Task: estimate the r2SCAN meta-GGA result for SrNa2S2 (space group P-3m1).
Answer: volume per atom 24.6 A^3/atom

Task: estimate the vdW-DF-cx result for SnSe2 (space group R-3m) (at 6 GPa).
Answer: volume per atom 23.6 A^3/atom
As measured, SnSe2 (P-3m1) at ambient pressure has a volume of 25.74 Å³/atom (diffraction).

Q: What does MS1 give for zinc orthogermanate (space group Cmc21)?
A: The volume per atom is 9.8 A^3/atom.
When Zn2GeO4 (R-3) is measured, the volume is 13.41 Å³/atom (diffraction).

Task: estimate the r2SCAN+D3(BJ)-ATM result for C49 hafnium digermanide (+1.5% biaxial strain parallel to (001)).
Answer: volume per atom 17.9 A^3/atom
In experiments on unstrained HfGe2 (Cmcm), the volume is 18.03 Å³/atom (diffraction).

Task: estimate the r2SCAN meta-GGA result for NbTiP2 (space group R3m).
Answer: volume per atom 15.8 A^3/atom

Q: What does HSE06 hybrid DFT give for ZnHgBeSe3 (space group Imm2)?
A: The volume per atom is 22.8 A^3/atom.

Task: estimate the GGA-PBEsol result for Ir4CuAl3 (space group P4/mmm).
Answer: volume per atom 13.2 A^3/atom

Q: What does GGA-PBEsol give for indium(II) oxide (space group I4/mmm)?
A: The volume per atom is 18.0 A^3/atom.

Q: What does r2SCAN-L give for NaBeAs (space group P4/nmm)?
A: The volume per atom is 17.0 A^3/atom.
In experiments on NaBeAs (P63/mmc), the volume is 18.85 Å³/atom (diffraction).

Task: estimate the r2SCAN+D3(BJ)-ATM result for Zn2Sc (space group Cmmm).
Answer: volume per atom 16.8 A^3/atom

Task: estimate the r2SCAN meta-GGA result for LuLiSiCO6 (space group R3).
Answer: volume per atom 11.5 A^3/atom

Task: estimate the optB88-vdW result for MgAu2SiTe4 (space group I-4).
Answer: volume per atom 31.9 A^3/atom

Task: estimate the r2SCAN meta-GGA result for Mo3Nb2Ti (space group Amm2).
Answer: volume per atom 16.5 A^3/atom

Q: What does r2SCAN+SOC give for Cd2ZnSe2Te (space group I-4m2)?
A: The volume per atom is 28.6 A^3/atom.

Q: What does rVV10 give for Pt3Se4Te2 (space group P3m1)?
A: The volume per atom is 23.2 A^3/atom.

Task: estimate the GGA-PBEsol result for CdCu2GeTe2Se2 (space group Fmm2).
Answer: volume per atom 25.2 A^3/atom